DFT results

Formula	Space group	Case	Functional	Remark	Result	experiment
cubic ZrCuHg2	F-43m, #216	+3% biaxial strain in the (001) plane, other dimensions held	DFT (PBEsol)	-	electronic density of states near the Fermi level (within about 0.2 eV) 0.432 states/eV per atom; mean magnitude of the group velocity on the Fermi surface 5.498 10⁵ m/s; ΔE vs. the undeformed cell 23.01 meV atom⁻¹	-
trigonal TiSn2S3Se3	P3m1, #156	-1.6% uniaxial strain along [1-100]	PBE+D3(BJ)	-	volume 22.5 Å³ per atom	-
Zr2VIr3Si3	Amm2	-	DFT (PBE)	-	heat of formation -0.94 eV per atom	-
monoclinic NbWGeSi3	Cm, #8	-	LAK	-	heat of formation -0.19 eV per atom	-
orthorhombic WTe2	Pmn21, #31	-	MACE-MPA-0 (machine-learned potential)	doubtful: it includes the strain energy of another functional's geometry	heat of formation -0.12 eV per atom	formation enthalpy -38 kJ/mol (single crystal, 298.15 K, fluorine combustion calorimetry)
trigonal SrGaGeH	P3m1, #156	+2% biaxial strain in the (10-10) plane	HSE06@PBE	-	calculated bandgap 0.70 eV	-
trigonal Au5CuSn6	P-3m1, #164	-1.6% biaxial strain in the (0001) plane	DFT (PBEsol)	-	electronic density of states near the Fermi level (within about 0.4 eV) 0.333 states/eV per atom; mean in-plane stress σ∥ (positive = tensile) -2.716 GPa	-
cubic NiPt2	Fm-3m, #225	-	DFT (PBE)	-	lowest Γ-point phonon frequency excluding acoustic modes (imaginary reported as negative) 135.6 cm⁻¹	-
monoclinic TaNbW2O8	Pm, #6	-	DFT (PBE)	-	electronic density of states near the Fermi level (within about 0.4 eV) 0.392 states/eV per atom	-
La2LuAlO6	R3	-	DFT (PBE)	-	hole eff. mass (directional harmonic avg.) 1.694 m_e	-
trigonal CrSeTe	P3m1, #156	-	optB88-vdW	-	magnetic moment 0.80 Bohr magnetons per atom	-
Al5P3As2	I-4m2	-	LAK	-	calculated minimum vertical band gap 2.287 eV	-
cubic SiGe3C4	P-43m, #215	+1.5% biaxial strain in the (111) plane	GFN1-xTB (tight binding)	-	ΔE vs. the undeformed cell 6.760 meV atom⁻¹; mean in-plane stress σ∥ (positive = tensile) 5.819 GPa	-
Pb2NiF6	Cmce	-	PBE+U	-	unit-cell parameter a 17.13 Å; length of lattice vector b 5.847 Å; c 5.837 Å	-
GaSb	-	+3% uniaxial strain along [111]	DFT-LDA	-	volume 28.7 Å³ per atom	-
hexagonal Na3Sb	P63/mmc	-0.75% biaxial strain in the (0001) plane	DFT (PBEsol)	-	lowest Γ-point phonon frequency excluding acoustic modes (imaginary reported as negative) 45.72 cm⁻¹	-
Sb2AlAs3	P3m1	-	DFT-LDA	-	volume 28.0 Å³ per atom	-
CrN	I4/mmm	-1% uniaxial strain along [001]	SevenNet-l3i5 (machine-learned potential)	-	ΔE vs. the undeformed cell 0.097 meV atom⁻¹; uniaxial stress σ (positive in tension) -0.384 GPa	-
orthorhombic Cu5NiSn2	Amm2, #38	at 10 GPa	DFT (PBEsol)	-	unit-cell parameter a 4.187 Å; length of lattice vector b 5.264 Å; c 9.261 Å; density 9.986 g/cm^3; mean nearest-neighbour (NN) spacing 2.531 Å; shortest Cu–X distance (X in the first shell) 2.488 Å	-
hcp Cu	-	at 9 GPa	DFT (PBEsol)	-	volume 10.8 Å³ per atom	Cu (Fm-3m) at ambient pressure: volume 11.81 Å³/atom (diffraction)
trigonal AuCuSn2	P-31m, #162	+2.4% uniaxial strain along [1-100]	PET-OMat-S (machine-learned potential)	-	volume 22.0 Å³ per atom	-
hexagonal TaAl	P-6m2, #187	-	DFT (PBE)	-	heat of formation -0.19 eV per atom	TaAl (phase not stated): formation enthalpy -19.2 kcal/mol (298 K)
hexagonal HfV5N6	P-6m2, #187	-	PET-OMat-S (machine-learned potential)	-	modulus of rigidity (Hill average) 155.2 GPa; Hill-averaged Young's modulus 398.7 GPa; C11 535.0 GPa; C12 174.1 GPa; C13 179.1 GPa; C33 651.7 GPa	-
chalcopyrite CuInSe2	-	+0.75% uniaxial strain along [110]	DFT (PBE)	-	volume 25.5 Å³ per atom	unstrained CuInSe2 (I-42d): volume 24.29 Å³/atom (diffraction)